First-principles data

## Th$_2$As$_2$SeS [P2$_1$/m], under 3 GPa pressure
PBEsol results
D(E) averaged from about 0.4 eV below to about 0.4 eV above E$_F$: 0.389 states/eV per atom

## VFe$_7$B$_4$ [Cmm2]
PBEsol results
average volume per atom: 8.7 Å^3/atom

## ZrGe$_2$N$_4$ [R3m]
WC results
remark: doubtful
directional harmonic mean hole mass ⟨1/m$_h$*⟩⁻¹: 1.223 m₀

## fcc copper
PBE results
remark: doubtful
bulk elastic modulus: 150 GPa
lab value: bulk modulus 142 GPa (fcc)

## AsSb [R3m]
PBEsol results
ρ: 6.521 g/cm3
nearest-neighbor distance averaged over all atoms: 2.736 Å
unit-cell parameter a: 4.063 Å
unit-cell edge length c: 10.51 Å
average of the 6 shortest interatomic distances from the As site: 2.941 Å
lab value: a = 4.066, c = 10.889 Å (single crystal, 295 K, single-crystal X-ray diffraction); AsSb (allemontite, R-3m): density 6 g/cm³

## TiPtSTe$_3$, sheet
PBE results
D(E) averaged from about 0.2 eV below to about 0.2 eV above E$_F$: 0.244 states/eV per atom

## Ag$_2$HfMoF$_{12}$ [Cmmm], +2% [010] uniaxial strain
rev-vdW-DF2 results
average volume per atom: 15.9 Å^3/atom

## MnCoPdNi [Pmmm], (001) plane strained biaxially by -0.5%
LDA results
net magnetization: 1.26 μ_B/atom

## Cu2InAlO4 [P312]
SevenNet-l3i5 (machine-learned potential) results
bulk elastic modulus: 150 GPa

## CdHgSeTe [P3m1]
revPBE+D3(BJ) results
bulk elastic modulus: 45 GPa

## ScAl3N4 [P3m1], at 16 GPa
PBEsol results
remark: without LO-TO splitting
maximum zone-center phonon frequency (no LO-TO splitting): 859 cm^-1

## VCr$_3$Si$_4$ [R3], (0001) plane strained biaxially by +2.4%
PBEsol results
D(E) averaged from about 0.2 eV below to about 0.2 eV above E$_F$: 0.941 states/eV per atom
strain energy E$_s$: 16.73 meV per atom
half-trace of the in-plane stress tensor (compression negative): 8.787 GPa